## CaAg2Te2 [P-3m1]
r²SCAN+rVV10 results
compression modulus: 49 GPa

## Sc4AlN3 [P63/mmc], (10-12) surface
r2SCAN results
workfunction: 3.05 eV

## Ag3BiO3 [I41]
r2SCAN results
mass per unit volume: 8.62 g/cm³
formation energy with respect to competing phases: 3 meV/atom
crystal binding energy relative to isolated atoms: 3.34 eV per atom

## Ca₄AlZr₄Ge₇O₂₈ [No. 1]
r2SCAN results
remark: the magnetic order is undecided
net magnetic moment μ: 0.02 μB/atom

## Mg₂IrCu₃ [No. 166], (011̄5) surface
r2SCAN results
surface energy per unit area: 1.61 J/m²

## Lu3P2S [P-3m1], (10-12) surface
r2SCAN results
remark: on (10−12), N next to Lu, H to Lu and P
r2SCAN E_act for NH₃_ads dissociation: 1.32 eV
r²SCAN barrier height E_b for dissociative chemisorption of gaseous NH₃: 0.25 eV
E_ads(dissociated NH₃, adjacent fragments, r2SCAN): 0.23 eV
E_TS for NH₃ dissociation in r2SCAN: 0.252 eV

## Nb₃VS₆ [No. 182]
r2SCAN results
G-modulus: 75 GPa
Young's modulus (Y): 180 GPa

## Sr4Mg3BeCo4(PO4)8 [P1]
r²SCAN+U results
G-modulus: 47 GPa
Young's modulus (Y): 119 GPa

## Ca₂AgZn₃ [No. 8]
r2SCAN results
average energy of a set of vacancies: 1.11 eV

## Cu₂GeS₃ [No. 44], Ag atom occupying a Ge lattice site (Ag_Ge)
the study of a defect in HSE06 (with r²SCAN's lattice and size correction) results
distance of the deepest charge transition level from the closer band edge, calculated with HSE06: 0.33 eV

## Ag₂SiTe₃ [No. 36]
r²SCAN+rVV10 results
G-modulus: 14 GPa
Young's modulus (Y): 39 GPa

## Bi5Ga2O12 [C2/m]
r2SCAN results
formation enthalpy: -1.35 eV per atom

## CsMnCl₃ [No. 166]
r²SCAN+U+rVV10 results
atomic volume: 27.5 A^3/atom
experimental value: volume 27.94 Å³/atom (diffraction)

## Zr₃Si [No. 86]
r2SCAN results
atomic volume: 20.7 A^3/atom

## Sc₅SeS₄ [No. 166]
r²SCAN+rVV10 results
mass per unit volume: 3.98 g/cm³
formation energy with respect to competing phases: 33 meV/atom
crystal binding energy relative to isolated atoms: 5.70 eV per atom
electronic density of states at the Fermi level N(E_F): 0.57 per eV per atom

## KNH2 [P21/m]
rev-vdW-DF2 results
net magnetic moment μ: 0.00 μB/atom

## Nb₃₆PdGa₁₇C₁₈ [No. 187]
r2SCAN results
atomic volume: 14.5 A^3/atom

## TaMn₃Ni₁₂ [No. 229], (111) surface, slab: large
r2SCAN results
DFT-r2SCAN adsorption energy of atomic hydrogen: -0.77 eV
DFT-r2SCAN adsorption energy of atomic chlorine: -2.06 eV
E_ads(H) − E_ads(Cl) (r2SCAN): 1.28 eV

## Pd₆Se [No. 62], (101) surface
r²SCAN+rVV10 results
surface energy per unit area: 1.43 J/m²

## Rb₂Ta₁₅O₃₂ [No. 148]
r2SCAN results
formation enthalpy: -2.92 eV per atom

## Be₈Si₉Sb₁₅ [No. 5], non-spin-polarized
HSEsol results
calculated bandgap: 0.00 eV

## Zr₃Ni₃Sb₄ [No. 220], (110) surface, non-spin-polarized
r²SCAN+rVV10 results
workfunction: 4.57 eV

## Ag16Cd8PtSi7O32 [P1]
HSE06 results
calculated bandgap: 1.36 eV

## Y₅AsTe₄ [No. 166]
r²SCAN+rVV10 results
net magnetic moment μ: 0.00 μB/atom